Q: What does r2SCAN give for lambda-O₅Ta₂?
A: The theoretical smallest direct band-gap energy E_g,dir is 2.69 eV.
Experiment gives O5Ta2 (Amm2) a band gap of 4.0 eV (powder, diffuse reflectance).